First-principles data

GW (G0W0@r²SCAN) predicts that SrCaO2 (P4/mmm) has a calculated E_g (direct) of 5.521 eV.

HSE gives Ba₂LaTaO₆ (P2₁/c, monoclinic) a calculated E_g (direct) of 5.202 eV.

GGA-PBEsol predicts that zincblende cadmium(II) sulfide (F4̄3m, cubic) has a calculated E_g (direct) of 0.971 eV. When CdS (F-43m) is measured, the band gap is 2.42 eV (sphalerite, 298 K).

TPSSh gives NaMgP (P6̄m2, hexagonal) a calculated E_g (direct) of 1.520 eV.

HSE gives GaAlPN (Pmm2, orthorhombic) (remark: doubtful) a calculated E_g (direct) of 0.544 eV.

GW (G0W0@PBEsol) predicts that Ag₃AlGa₂O₆ (C2/m, monoclinic) has a calculated E_g (direct) of 2.259 eV.

sX-LDA gives In2AlPAs2 (P3m1) a calculated E_g (direct) of 0.870 eV.

r²SCAN gives ScIn₂GaN₄ (C2/m, monoclinic) (under biaxial strain of +3% in the (010) plane, other dimensions fixed) a calculated E_g (direct) of 1.155 eV.

WC gives Ag₄TiTe₃S (Cm, monoclinic) a calculated E_g (direct) of 1.123 eV.

TM predicts that GaPOTeSe₂ (P1, triclinic) has a calculated E_g (direct) of 1.447 eV.

HSE06+D3(BJ) gives VNO₂F₆ (Cmmm, orthorhombic) (at 2 GPa) a calculated E_g (direct) of 5.191 eV.

r²SCAN predicts that KNaAsH (P3m1, trigonal) has a calculated E_g (direct) of 1.547 eV.

rev-vdW-DF2 predicts that Hf3Pt2SSe9 (P3m1) (+1% uniaxial strain along [1-100]) has a calculated E_g (direct) of 0.911 eV.

DSH predicts that As₂O₃ (diarsenic trioxide) (Fdd2, orthorhombic) has a calculated E_g (direct) of 6.668 eV. In experiments on As2O3 (monoclinic, P21/c), the band gap is 4.0 eV.

r²SCANh gives RaSrMgMoO₆ (F4̄3m, cubic) (using the BaSrMgMoO₆ cell parameters) a calculated E_g (direct) of 3.377 eV.

HSE predicts that Be₂Zn₂SeS₃ (C2, monoclinic) has a calculated E_g (direct) of 3.868 eV and a harmonic average of the effective mass of holes over crystal directions of 0.420 m₀.

LMBJ predicts that KBeP (P6₃/mmc, hexagonal) has a calculated E_g (direct) of 2.718 eV.

HSE03 predicts that In3Al2As4Sb (R3m) (on the lattice of Ga3Al2As4Sb) has a calculated E_g (direct) of 0.531 eV.

DSH gives tetragonal BiOBr (P4/nmm) a calculated E_g (direct) of 3.796 eV. When BiOBr (P4/nmm) is measured, the smallest direct gap is 3.0 eV (293 K, optical absorption).

HSE gives KNaCu₂Se₂ (P3̄m1, trigonal) (-2% (0001) biaxial strain) a calculated E_g (direct) of 1.222 eV, a strain energy of 8.338 meV per atom and a mean in-plane stress (negative in compression) of -3.114 GPa.

B1WC predicts that AgAlS2 (P3m1) (-0.5% biaxial strain in the (10-10) plane) has a calculated E_g (direct) of 2.950 eV. Measurements on unstrained AgAlS2 (I-42d) find a band gap of 3.13 eV (single crystal, room-temperature gap).

HSE12s predicts that YScAl₂N₄ (C2/m, monoclinic) (+2.4% (010) biaxial strain) has a calculated E_g (direct) of 2.656 eV.

optB88-vdW gives GeS₂ (germanium(IV) sulfide) (P3₁21, trigonal) (-1.5% (0001) biaxial strain) a calculated E_g (direct) of 1.720 eV.

HSE gives K₂Pb₂Se₃ (C2/m, monoclinic) a calculated E_g (direct) of 1.984 eV.